Calculated properties

## FeNi₈ [Cmmm, #65]
r²SCAN results
atomic volume: 11 Å^3/atom

## CsCrVO3F3 [Pnma]
r2SCAN+U results
atomic volume: 14 Å^3/atom

## AgMg2InSe4 [Cm]
r2SCAN+rVV10 results
atomic volume: 27 Å^3/atom

## MnNi₅O₁₂Ti₂ [R3, #146]
r2SCAN+U results
atomic volume: 10 Å^3/atom

## BClGeO₃ [P2₁3, #198]
HSE results
atomic volume: 21 Å^3/atom

## LaAgTe2 [P21/c]
HSE results
atomic volume: 30 Å^3/atom

## As₈Ga₉N [P1, #1]
r2SCAN+rVV10 results
atomic volume: 21 Å^3/atom

## O₈SrTa₄ [Pmm2, #25]
r²SCAN results
atomic volume: 13 Å^3/atom

## Bi₂Nb₈O₇ [I4/mmm, #139]
r²SCAN results
atomic volume: 16 Å^3/atom

## GaLiO₆Ti₂ [C2/m, #12]
r²SCAN results
atomic volume: 10 Å^3/atom

## La₄Rh₃ [I4̄3d, #220]
r²SCAN results
atomic volume: 26 Å^3/atom
measured: volume = 25.70 Å³/atom (diffraction)

## Ge₂NiO₆ [P4₂/mnm, #136]
r²SCAN results
atomic volume: 9 Å^3/atom

## Cu₂SbSe₂Te [Imm2, #44]
r²SCAN results
atomic volume: 26 Å^3/atom

## MgSi10C10 [P3m1]
HSE results
atomic volume: 11 Å^3/atom

## zinc peroxide [Pa3̄, #205]
HSE results
atomic volume: 10 Å^3/atom

## BaP₆Pt₄Sn₆ [R3̄, #148]
r²SCAN results
atomic volume: 20 Å^3/atom

## TaW₂ [P3̄m1, #164]
r²SCAN results
atomic volume: 16 Å^3/atom

## NaLaZr2N4 [R-3m]
HSE results
atomic volume: 14 Å^3/atom

## InO₄ScSr [Pmc2₁, #26]
r²SCAN results
atomic volume: 13 Å^3/atom

## CoCuNi₂Si₄ [R3̄m, #166]
GGA-PBEsol results
atomic volume: 12 Å^3/atom

## Mg3In2GaAs3Se3 [Pm]
r²SCAN results
atomic volume: 26 Å^3/atom

## F₂SSr₂ [P3̄m1, #164]
PBE0 results
atomic volume: 21 Å^3/atom

## Ag₂Ba₃Li₂NaPo₂Te₆ [Cmm2, #35]
r2SCAN+rVV10 results
atomic volume: 31 Å^3/atom

## Fe3ScO6 [Ia-3]
r²SCAN results
atomic volume: 11 Å^3/atom

## K₂O₁₁Ti₅ [C2/m, #12]
r2SCAN+U results
atomic volume: 14 Å^3/atom

## HgLiPt [F4̄3m, #216]
r2SCAN+rVV10 results
atomic volume: 20 Å^3/atom

## N₃NiSc₄ [Cmcm, #63]
r²SCAN results
atomic volume: 13 Å^3/atom

## nickel dioxide [I4/m, #87]
r2SCAN+U results
atomic volume: 10 Å^3/atom

## TiTa4W4Sn [R3m]
r²SCAN results
atomic volume: 17 Å^3/atom

## B₂BeCN₄ [P6̄, #174]
HSE results
atomic volume: 11 Å^3/atom